Calculated properties

* tetragonal bismuthyl bromide: RPBE+D3 modulus of rigidity (Hill average) 22.35 GPa, Young's modulus (Voigt–Reuss–Hill average) 56.12 GPa, elastic constant C11 107.1 GPa, elastic constant C12 50.52 GPa, elastic constant C13 20.67 GPa
* SiSn (Imm2): PBE atomic volume 27.7 Å³ per atom
* cubic perovskite potassium magnesium trifluoride, -0.5% biaxial strain in the (110) plane: SevenNet-l3i5+D3(BJ) (machine-learned potential) atomic volume 12.9 Å³ per atom; vs expt.: unstrained KMgF3 (Pm-3m): volume = 12.67 Å³/atom (diffraction)
* titanium mononitride: r2SCAN bulk modulus 295 GPa; vs expt.: bulk modulus = 270 GPa (polycrystal, 298 K)
* Mg2SnSiN4 (C2), at 8 GPa: r2SCAN computed minimum direct band gap 3.073 eV
* tetragonal sodium indium tungstate (I-4): mBJ computed minimum direct band gap 3.768 eV
* trigonal Al10 Mo1 W1 (P312), at 12 GPa: r2SCAN unit-cell parameter a 4.740 Å, unit-cell edge length c 8.630 Å, density 5.435 g/cm3, nearest-neighbor distance averaged over all atoms 2.671 Å, shortest W–X distance (X in the first shell) 2.674 Å, maximum distance from W to its first-shell neighbors 2.737 Å
* CdZnSSe (Pmm2), +2% biaxial strain in the (010) plane, other dimensions held: PBE energy difference ΔE with respect to the unstrained lattice 6.812 meV/atom, average in-plane stress (σ_xx + σ_yy)/2 (tensile > 0) 2.349 GPa